First-principles data

Crystal; Symmetry; System; lab value; Theory; Remark; Result
triclinic KB3S5; P1, No. 1; [010] axis strained uniaxially by +1.2%; -; MACE-MPA-0 (machine-learned potential); -; volume 21.7 Å³/atom
rhombohedral S; R-3; -; highest zone-centre phonon = 471 cm⁻¹ (183 K, Raman); vdW-DF3-opt1; without LO-TO splitting; highest zone-center phonon 436 cm-1
orthorhombic AgScBaS2Se; Cmcm, No. 63; -; -; DFT (r2SCAN); -; hole mass (harmonic mean over directions) 0.586 m_e
hexagonal Y2CN2O2; P6_3/mmc, No. 194; [0001] axis strained uniaxially by +0.75%; -; DFT (r2SCAN); without LO-TO splitting; highest zone-center phonon 2224 cm-1